Computed values

* MoIr3 intermetallic (No. 194), (11-20) plane strained biaxially by +2.4%: HSE06 (remark: without LO-TO splitting) highest zone-center phonon 207 cm⁻¹
* MnFe7N2 (I4/mmm): PBEsol (remark: not the ground state; without LO-TO splitting) highest zone-center phonon 743 cm⁻¹
* strontium nitride fluoride (No. 166): PET-OMAD-S (machine-learned potential) (remark: without LO-TO splitting) highest zone-center phonon 420 cm⁻¹
* sodium potassium iodide NaK2I3 (No. 139): LDA (remark: without LO-TO splitting) highest zone-center phonon 150 cm⁻¹
* La2Rh4CuNiB2 (No. 139): r2SCAN (remark: without LO-TO splitting) highest zone-center phonon 582 cm⁻¹
* potassium copper oxide K5CuO4 (No. 12): r2SCAN (remark: without LO-TO splitting) highest zone-center phonon 496 cm⁻¹
* W3Cr5 intermetallic (No. 123): PET-OMat-S (machine-learned potential) (remark: without LO-TO splitting) highest zone-center phonon 321 cm⁻¹
* Hg3In3As2PSe3 (Cm), +4.5% biaxial strain in the (010) plane: PET-MAD-S 1.6 (machine-learned potential) (remark: without LO-TO splitting) highest zone-center phonon 298 cm⁻¹
* Zr3Cu intermetallic (No. 123): HISS (remark: without LO-TO splitting) highest zone-center phonon 195 cm⁻¹
* IrIn2 intermetallic (No. 225): PBEsol (remark: without LO-TO splitting) highest zone-center phonon 151 cm⁻¹
* Rh2Ni3 (Immm), -1% biaxial strain in the (100) plane: PBEsol (remark: without LO-TO splitting) highest zone-center phonon 271 cm⁻¹
* SiGe (No. 69), at 1 GPa: Tersoff (force field) (remark: doubtful: it relaxed to a cell whose proportions differ from the given one's by over 8%; without LO-TO splitting) highest zone-center phonon 536 cm⁻¹; vs experimental value: Si0.5Ge0.5 (diamond-type random alloy, Fd-3m): highest zone-centre phonon = 490 cm⁻¹ (film, 300 K, Raman scattering)